{"compound": "FeTi2S2Se2", "space_group": "C2/m", "system": "at 10 GPa", "method": "RPBE", "calculated bandgap energy [eV]": 0.00}
{"compound": "cubic strontium difluoride", "system": "P = 4 GPa", "method": "GW (G0W0@PBE)", "calculated bandgap energy [eV]": 10.22}
{"compound": "SnF2 (tin difluoride)", "space_group": "Fm-3m, no. 225", "method": "HSE06@PBE", "calculated bandgap energy [eV]": 4.47}
{"compound": "MoSe2Te2W", "space_group": "P-6m2, no. 187", "system": "+1.5% isotropic strain within the (0001) plane", "method": "B3PW91", "remark": "doubtful: the step to a band edge, which was taken from another method's bands, may not hold here", "calculated bandgap energy [eV]": 0.98}
{"compound": "rutile (titanium(IV) oxide)", "system": "+1.5% isotropic strain within the (110) plane", "method": "DFT-PBEsol", "calculated bandgap energy [eV]": 1.81, "expt.": "unstrained TiO2 (rutile, P42/mnm): band gap = 3.1 eV (nominal reported gap)"}
{"compound": "GeO4Si", "space_group": "P21, no. 4", "system": "sheared by +2.25% between the [001] and [010] axes", "method": "HSE06@PBE", "calculated bandgap energy [eV]": 5.90}
{"compound": "KInSe2 (potassium indium selenide)", "space_group": "I-42d, no. 122", "system": "-1% isotropic strain within the (001) plane", "method": "DFT-PBE", "calculated bandgap energy [eV]": 1.47, "expt.": "KInSe2 (C2/c): optical gap = 2.71 eV (at an unstated temperature, from a Tauc plot of absorption, on a film)"}
{"compound": "La2ScTiO6 (lanthanum scandium titanium oxide)", "space_group": "I4/m, no. 87", "method": "DFT-PBE", "calculated bandgap energy [eV]": 0.00}